Q: What does DFT (PBEsol) give for GaSbSeTe₂ (space group Imm2) (remark: doubtful)?
A: The near-Fermi-level density of states (DOS, window half-width ≈ 0.2 eV) is 0.347 states/eV per atom.

Task: estimate the DFT (PBEsol) result for Cu2Sc2S3Se (space group C2).
Answer: theoretical Eg^dir 1.290 eV

Task: estimate the CHGNet 0.3.0 (machine-learned potential) result for MnTe (space group Cmcm) (remark: doubtful).
Answer: cell volume per atom 22.7 Å3/atom
Experimentally, MnTe (P63/mmc) has a volume of 24.89 Å³/atom (diffraction).

Q: What does DFT (r2SCAN) give for Ta₂HfMoSe₈ (space group P3m1) (remark: doubtful: it includes the strain energy of another functional's geometry)?
A: The formation energy per atom is -0.94 eV atom⁻¹.